Computed values

| compound | space group | system | method | remark | result | experiment |
|---|---|---|---|---|---|---|
| cubic CsPbBr3 | Pm-3m | at 4.5 GPa | MACE-MPA-0 (machine-learned potential) | - | atomic volume 36.8 A^3/atom | CsPbBr3 (Pm-3m) at ambient pressure: volume = 40.45 Å³/atom (diffraction) |
| ZnMg7O8 | Cmmm, orthorhombic | -1.5% uniaxial strain along [100] | LDA | - | E_strained − E_unstrained 2.236 meV per atom; applied uniaxial stress (σ > 0 for tension) -5.055 GPa | - |
| Ga5P4As | Imm2, orthorhombic | - | SevenNet-l3i5 (machine-learned potential) | - | compression modulus 70 GPa | - |
| B2 ruthenium aluminide | Pm-3m, cubic | - | MS2 | - | atomic volume 13.3 A^3/atom | volume = 13.39 Å³/atom (diffraction) |
| Al3GaInP5 | Imm2, orthorhombic | +2.4% biaxial strain in the (010) plane | PBEsol | - | maximum first-shell bond length around indium 2.549 Å; relative change in the (010) interplanar spacing -1.405 % | - |
| Ta2ScYO8 | P2, monoclinic | +1.5% biaxial strain in the (001) plane | PBEsol | - | calculated bandgap 4.10 eV | - |
| SrNb2C2 | P2/m | - | SevenNet-l3i5 (machine-learned potential) | - | lowest q = 0 optical phonon frequency ν_opt (minus sign if imaginary) 72.87 cm⁻¹ | - |
| Rh2EuAs2 | I4/mmm, tetragonal | - | PBE | - | atomic volume 19.2 A^3/atom | - |
| TiHf2SiO8 | Cmm2, orthorhombic | -2% biaxial strain in the (100) plane | PET-OMat-S (machine-learned potential) | - | E_strained − E_unstrained 16.87 meV per atom; ⟨σ_∥⟩ (tension positive) -12.95 GPa | - |
| FeScGe | P-62m, hexagonal | -1.6% uniaxial strain along [0001] | PBE | - | atomic volume 15.9 A^3/atom | - |
| Ti2SnPbO6 | P4/mmm, tetragonal | - | LDA | doubtful | conduction-band effective mass 0.64 mₑ | - |
| Ni2CoCu | F-43m, cubic | - | PET-OMat-S (machine-learned potential) | doubtful: the cell is unstable against strain in DFT | C11 169.2 GPa; C12 192.0 GPa; C44 137.2 GPa | - |
| SnCdCl6 | - | free-standing 2D crystal | SCAN | - | calculated bandgap 3.41 eV | - |
| α′-FeCo | - | - | r2SCAN | - | average DOS within approximately ±0.2 eV of the Fermi level 0.358 states/eV per atom; spin polarization near the Fermi level -28.36 %; maximum local spin moment 3.022 μB | ordered moment = 2.8 μB (for Fe, ordered alloy, approximate, neutron diffraction and magnetization) |
| CoSrBaO3 | Imm2, orthorhombic | at 3 GPa | PBE | - | magnetization M 0.25 μB per atom | - |
| orthorhombic lithium indium selenide | - | -3% biaxial strain in the (010) plane | PBEsol | - | a 7.007 Å; cell parameter along the b axis 8.727 Å; c lattice constant 6.612 Å; volumetric mass density 4.595 g/cc; average nearest-neighbor distance 2.516 Å; minimum first-shell coordination distance d_min of In 2.578 Å | LiInSe2 (Pna21): a = 7.195 Å (powder X-ray diffraction, on the paper's own axes); unstrained LiInSe2 (orthorhombic, Pna21): density = 4.47 g/cm³ |